Simulation summary

* HfS2 (space group C2/m): PBE+D3(BJ) a-axis lattice constant 6.242 Å, unit-cell parameter b 3.607 Å, unit-cell parameter c 5.746 Å, density 6.228 g/cm^3, mean nearest-neighbour distance 2.541 Å, mean separation ⟨d⟩ between sulfur and its 3 closest neighbors 2.541 Å [experiment: HfS2 (hexagonal, P-3m1): density 6.03 g/cm³ (theoretical density)]
* MnP-type NiSi (space group Pnma): vdW-DF2 (remark: doubtful: it includes the strain energy of another functional's geometry) formation energy from the elements -0.14 eV atom⁻¹ [experiment: formation enthalpy -86.3 kJ/mol]
* VCu3SeS3 (space group R3m): DFT (LDA) (remark: doubtful: it includes the strain energy of another functional's geometry) formation energy from the elements -0.64 eV atom⁻¹
* ZrNBr, P substituting for N in a sheet, substitution level 1/8: HSE06@PBE (remark: doubtful) electron affinity χ 4.09 eV
* B19 PtTi, Ag substituting for Pt, substitution level 1/16: MACE-MPA-0 (machine-learned potential) substitution energy 2.10 eV
* Fe2MoB4 (space group Immm), neutral B monovacancy (5-fold site), 35 atoms per supercell: DFT-PBEsol near-Fermi-level density of states (DOS, window half-width ≈ 0.4 eV) 0.574 states/eV per atom, spin polarisation in the vicinity of the Fermi level -51.48 %, total spin magnetic moment of the cell 9.281 μB, largest local magnetic moment (spin contribution) 1.199 μB
* NiSi2 (space group P-3m1): DFT-PBEsol formation energy from the elements -0.23 eV atom⁻¹ [experiment: NiSi2 (Fm-3m): formation enthalpy -94.2 kJ/mol (298 K)]
* ordered Hf0.5Zr0.5O2 (space group P21/m): SevenNet-l3i5 (machine-learned potential) formation energy from the elements -3.40 eV atom⁻¹
* Ir3RuSi8 (space group Cmmm): DFT-PBEsol cell volume per atom 15.2 Å^3/atom
* (1 0 0) In2Sc2YN5 surface (space group C2/m), thickness t = 14.2 Å: DFT-PBE work function φ 4.99 eV
* BN (space group P-6m2), C substituting for N (site 1 of 2), substitution level 1/18: SevenNet-l3i5 (machine-learned potential) (remark: doubtful: it includes the strain energy of another functional's geometry) substitution energy 3.87 eV
* (1 1 0) rock-salt LuSe surface, thickness t = 5.9 Å: DFT-PBEsol near-Fermi-level density of states (DOS, window half-width ≈ 0.2 eV) 0.598 states/eV per atom
* (11-20) ordered Mg0.5Zn0.5O surface (space group R-3m), thickness t = 4.5 Å: DFT-PBE (remark: doubtful: it includes the strain energy of another functional's geometry) surface energy per unit area 2.11 J/m2
* LiCH3S3 (space group Pna21), neutral H monovacancy (site 3 of 3), 64 atoms per supercell: PBE+D3 calculated widest DOS gap near the Fermi level E_F 1.704 eV, calculated HOMO-LUMO gap 0.641 eV
* NiTiSi2 (space group Pmmm), biaxial ε_∥ = +1.5% on (010) ≡ {110}_tet: DFT-PBE near-Fermi-level density of states (DOS, window half-width ≈ 0.4 eV) 0.520 states/eV per atom
* GeSb2SeTe3 (space group R3m), atomically thin sheet, layer count 1: rev-vdW-DF2 cleaving energy 0.39 J/m2